Calculations on AsB3In3P5 (space group #156) with PET-OMAD-S (machine-learned potential) yield an enthalpy of formation of 0.14 eV/atom.
Calculations on ordered In1.5Al0.5O3 (space group #146) with DFT-PBE (remark: doubtful) yield a reciprocal of the direction-averaged inverse hole effective mass of 2.643 m_0.
With PBE+U, we obtain for Mn2O5Rb6 (space group #12) an enthalpy of formation of -1.47 eV/atom.
With DFT-r2SCAN, we obtain for CsGe3Pt (space group #107) (remark: doubtful: it includes the strain energy of another functional's geometry) an enthalpy of formation of -0.14 eV/atom.
Calculations on zinc-blende CSi ((001) biaxial strain, ε = -2%) with DFT-PBEsol yield a static k value of 10.3. Experimentally, unstrained CSi (3C, F-43m) has a static permittivity of 9.7 (300 K).
With DFT (LDA), we obtain for In4Se3S (space group P3m1) (-1% biaxial strain in the (0001) plane) an E(ε) − E(0) of 1.513 meV per atom and an average in-plane stress (tensile positive) of -0.899 GPa.
With DFT-r2SCAN, we obtain for h-ScN (space group P63/mmc) a mean atomic volume of 13.4 Å^3/atom. In the lab, ScN (Fm-3m) shows a volume of 11.39 Å³/atom (diffraction).
Calculations on AlN4ScY2 (space group #166) ((10-10) biaxial strain, ε = +1%) with DFT (LDA) yield a mean atomic volume of 11.9 Å^3/atom.